DFT results

Calculations on Ti3S5Se in P3m1, #156 with PBE yield a DOS within ~0.2 eV of E_F of 0.198 states/eV per atom. Calculations on a sheet of TaSe2 with optB88-vdW yield a DOS within ~0.2 eV of E_F of 0.830 states/eV per atom. Calculations on HgInO2 in P63/mmc, #194 with r2SCAN yield a DOS within ~0.2 eV of E_F of 0.351 states/eV per atom. Calculations on SnZr2Te6 in P-3m1, #164 (same cell size and shape as SnPt2Te6) with PBE yield a DOS within ~0.2 eV of E_F of 0.386 states/eV per atom. With PBE, we obtain for Sr2MoCrO6 in P4/mmm, #123 (remark: not the ground state) a DOS within ~0.2 eV of E_F of 0.340 states/eV per atom, a spin polarization ratio near the Fermi energy of 31.03 % and a maximum atom-resolved spin moment of 2.242 Bohr magnetons. Calculations on SrCaCu2Se4 in P4/mmm, #123 with PBE+D3 yield a DOS within ~0.2 eV of E_F of 0.315 states/eV per atom. With r2SCAN, we obtain for YRu2P2 in I4/mmm, #139 (uniaxially strained by -1% along [001]) a DOS within ~0.2 eV of E_F of 0.342 states/eV per atom, a strain energy of 1.086 meV/atom and a stress along the uniaxial loading direction (positive for tension) of -2.178 GPa. When Co (cubic close-packed (fcc), nanocrystalline, Fm-3m) is measured, the ordered moment is 1.8 μB (film, 21.6 nm, for Co, 300 K, SQUID magnetometry). Calculations on Co in Fm-3m, #225 with LDA yield a DOS within ~0.2 eV of E_F of 1.210 states/eV per atom, an average band velocity magnitude at E_F of 3.582 10⁵ m/s, a spin polarization ratio near the Fermi energy of -73.53 % and a maximum atom-resolved spin moment of 1.655 Bohr magnetons. With PBEsol, we obtain for Cu2PF in R-3m, #166 (at a pressure of 4 GPa) a DOS within ~0.2 eV of E_F of 0.302 states/eV per atom and an average band velocity magnitude at E_F of 6.252 10⁵ m/s. Calculations on HfNb3Si3Ge in Pm, #6 (uniaxially strained by +1% along [010]) with WC yield a DOS within ~0.2 eV of E_F of 0.577 states/eV per atom. With rSCAN, we obtain for Hf2Zr2CN2 in R3m, #160 a DOS within ~0.2 eV of E_F of 0.429 states/eV per atom. Calculations on CaZrPd4P4 in C2/m, #12 (under biaxial strain of +1% in the (100) plane) with PW91 yield a DOS within ~0.2 eV of E_F of 0.344 states/eV per atom. With LDA, we obtain for AgFeNiAl in F-43m, #216 (remark: doubtful) a DOS within ~0.2 eV of E_F of 0.933 states/eV per atom and a spin polarization ratio near the Fermi energy of -59.88 %. Experiment gives Ti (P63/mmc) a shear modulus of 44.8 GPa (polycrystal, annealed), a Young's modulus of 103 GPa, a C11 of 162.4 GPa (α, hexagonal close-packed, single crystal, 298 K, adiabatic) and a C12 of 92 GPa (hcp, single crystal, 298 K). With PBEsol, we obtain for alpha-Ti in P63/mmc a DOS within ~0.2 eV of E_F of 1.068 states/eV per atom, an average band velocity magnitude at E_F of 2.742 10⁵ m/s, a Voigt–Reuss–Hill shear modulus of 45.08 GPa, an E_Hill of 120.1 GPa, a second-order elastic constant C11 of 179.1 GPa and a second-order elastic constant C12 of 92.80 GPa. With revTPSS, we obtain for Na2Al2SiAs in P4mm, #99 (remark: doubtful) a DOS within ~0.2 eV of E_F of 0.293 states/eV per atom. Calculations on Zr4Cu4HgGe in Cmmm, #65 with PBE yield a DOS within ~0.2 eV of E_F of 0.771 states/eV per atom. Calculations on AuBi2 in Fm-3m (on the lattice of AuIn2) with PBEsol yield a DOS within ~0.2 eV of E_F of 0.228 states/eV per atom and an average band velocity magnitude at E_F of 14.31 10⁵ m/s. Calculations on WAs2 in I4/mmm with r2SCAN+D3(BJ) yield a DOS within ~0.2 eV of E_F of 0.679 states/eV per atom and an average band velocity magnitude at E_F of 5.292 10⁵ m/s. In experiments on LuFe2 (Fd-3m), the ordered moment is 1.67 μB (for Fe, polarized neutron scattering). Calculations on cubic Laves phase LuFe2 (ferromagnetic) with LDA (VWN) yield a DOS within ~0.2 eV of E_F of 0.955 states/eV per atom, a spin polarization ratio near the Fermi energy of 17.00 % and a maximum atom-resolved spin moment of 1.683 Bohr magnetons. Calculations on HfNbSi2 in Pmc21, #26 with revPBE yield a DOS within ~0.2 eV of E_F of 0.466 states/eV per atom. With r2SCAN, we obtain for fluorite-type CoSi2 a DOS within ~0.2 eV of E_F of 0.321 states/eV per atom and an average band velocity magnitude at E_F of 7.870 10⁵ m/s. With PBE, we obtain for Mg2InN in Cmcm, #63 a DOS within ~0.2 eV of E_F of 0.156 states/eV per atom. Calculations on NiCd4 in Im-3m with PBEsol (remark: doubtful) yield a DOS within ~0.2 eV of E_F of 0.344 states/eV per atom. With MS2, we obtain for TaVMoSi6 in P2, #3 a DOS within ~0.2 eV of E_F of 0.375 states/eV per atom.